Within DFT-PBEsol, wurtzite InAs [P63mc] (remark: doubtful: it includes the strain energy of another functional's geometry) is found to have a ΔE<sub>f</sub> of -0.22 eV/atom. In the lab, InAs (F-43m) shows a formation enthalpy of -58.6 kJ/mol (298 K).
Within WC, B19 MoRh (+2% (100) biaxial strain) is found to have a calculated electronic band gap of 0.00 eV. When unstrained MoRh (phase not stated) is measured, the band gap is 0 eV (a metal, no gap).
YZn2Al [P63/mmc] (on the lattice of YPd2Al) was studied in r2SCAN+SOC, where its D(E) averaged from about 0.2 eV below to about 0.2 eV above E<sub>F</sub> equals 0.201 states/eV per atom.
Within DFT-PBEsol, Ba4SnH10 [I4/m] is found to have a calculated min. direct gap of 1.094 eV.
HfTiF6 [Fm-3m] was studied in SevenNet-l3i5 (machine-learned potential) (remark: doubtful: the cell is unstable against strain in DFT), where its bulk elastic modulus equals 43 GPa.
Within r2SCAN+D3(BJ), gold(III) chloride [No. 14] is found to have a volume of 25.9 Å³/atom. As measured, it has a volume of 26.81 Å³/atom (diffraction).
Within SCAN, NaAlSiSe<sub>4</sub> [No. 82] (same cell size and shape as AgAlSiSe<sub>4</sub>) is found to have an effective mass of electrons of 0.66 mₑ.
Within PET-MAD-S 1.6 (machine-learned potential), BaBi2HfO6 [R3] (+0.75% shear strain between [0001] and [1-100]) is found to have an E<sub>strained</sub> − E<sub>unstrained</sub> of 0.038 meV atom⁻¹ and a τ of 0.101 GPa.